[PET-MAD-S 1.6+D3(BJ) (machine-learned potential)] antimony selenide (Sb2Se3) (Pnma), uniaxial strain ∥ [010]: +2%: strain energy per atom = 1.829 meV atom⁻¹, uniaxial normal stress (compression negative) = 1.045 GPa
[DFT (PBE)] KSbSe2 (P2/c), (100)-plane biaxial strain: -1.5%: strain energy per atom = 1.340 meV atom⁻¹, mean in-plane stress σ_∥ (positive = tensile) = -0.419 GPa
[PET-OMat-S (machine-learned potential)] Cu2PbO2 (C2/c), (001)-plane biaxial strain: -1.5%: volume per atom = 15.2 A^3/atom; vs experimental value: unstrained Cu2PbO2 (C2/c): volume = 15.08 Å³/atom (diffraction)
[WC] BaSn (Cmcm) (remark: doubtful): Fermi velocity averaged over the Fermi surface = 3.111 10⁵ m/s